According to PBEsol, delafossite CuYO2 in R-3m (under uniaxial strain of +1% in the [11-20] direction) has an average volume per atom of 15 Å3/atom.
According to GFN1-xTB (tight binding), zinc-blende SiGe in F-43m (+1.2% uniaxial strain along [001]) has an average volume per atom of 23 Å3/atom.
According to optB88-vdW, LiCsGeF6 in P312 (under biaxial strain of +1.5% in the (0001) plane) has an average volume per atom of 17 Å3/atom.
At the MACE-MPA-0 (machine-learned potential) level, the strontium nickel germanide SrNiGe3 in Fmm2 shows an average volume per atom of 20 Å3/atom.
At the AM05 level, the tungsten titanium silicide WTiSi2 in P4mm shows an average volume per atom of 14 Å3/atom.
At the r2SCAN level, the cadmium mercury zinc selenide CdHg3ZnSe5 in Imm2 shows an average volume per atom of 28 Å3/atom.
According to EAM (force field), the Ti-Au compound Ti3Au in P4/mmm (under biaxial strain of -1% in the (001) plane) (remark: doubtful: it relaxed to a cell whose proportions differ from the given one's by over 8%) has an average volume per atom of 18 Å3/atom. In the lab, unstrained Ti3Au (Pm-3m) shows a volume of 17.83 Å³/atom (diffraction).
At the PBEsol level, delafossite InAgO2 in R-3m (under uniaxial strain of -1% in the [11-20] direction) shows an average volume per atom of 15 Å3/atom. When unstrained InAgO2 (R-3m) is measured, the volume is 14.63 Å³/atom (diffraction).